Formula, Symmetry, Case, Method, Remark, Result, experiment
Mg3SSeTe, Cm, -, PBEsol, -, mean electronic relative permittivity 4.967; long-wavelength refractive index (mean over directions) 2.229, -
CsKGeCl6, F-43m, -, vdW-DF, -, volume 29 Å³ per atom, -
K5CuSbAs, R3m, -, r²SCAN, -, volume 33 Å³ per atom, -
BaPdGa, P-6m2, -, SevenNet-l3i5 (machine-learned potential), -, lowest optical phonon at the zone centre (negative if imaginary) 59.79 cm⁻¹, -
PtTeO4, I-4, -, r²SCAN, doubtful, hole mass (harmonic mean over directions) 3.124 m_e, -
HfNb3PdIn, P1, -, PET-OMat-S (machine-learned potential), -, bulk modulus 133 GPa, -
Heusler TiCo2Al, Fm-3m, "+3.6% biaxial strain in the (001) plane, other dimensions held", PBEsol, -, "density of states within about 0.2 eV of the Fermi level 0.472 states/eV per atom; mean Fermi velocity 2.889 10⁵ m/s; spin polarisation near the Fermi level 71.39 %; largest spin moment on one atom 0.616 μB; energy relative to the unstrained cell 39.52 meV/atom; mean in-plane stress, positive in tension 13.59 GPa", unstrained TiCo2Al (Fm-3m): ordered moment = 0.35 μB (for Co)
Cd2HgCu2S5, R3m, -, r²SCAN, -, energy of formation -0.4 eV per atom, -
MoPd3, P6_3/mmc, -, LDA, -, volume 14 Å³ per atom, -
Cd3Zn4Se7, R3m, -, GW (G0W0 from r2SCAN), -, theoretical band gap 1.8 eV, -
Na2AgAuF4, Pm, -, PBEsol, doubtful: the cell and its end members may not have kept one structure, energy of mixing from NaAgF2 and NaAuF2 in the P21/m structure 16.02 meV/atom, -
CsSiS3, P-1, under uniaxial strain of +0.75% in the [100] direction, PET-OMat-S (machine-learned potential), -, volume 29 Å³ per atom, -
Mg4SO3, Amm2, -, PBEsol, -, volume 15 Å³ per atom, -
Sr2IrH5, I4mm, -, PBEsol, -, hole mass (harmonic mean over directions) 1.154 m_e; shear modulus (Hill average) 29.21 GPa; Young's modulus (Hill average) 72.34 GPa; elastic constant C11 78.05 GPa; elastic constant C12 33.58 GPa, -
ordered Sr0.5Ba0.5TiN2, P4mm, -, HSE06, -, theoretical band gap 1.8 eV, -
Sn2Ge4Si3C3, P1, -, HSE06, -, theoretical band gap 0.0 eV, -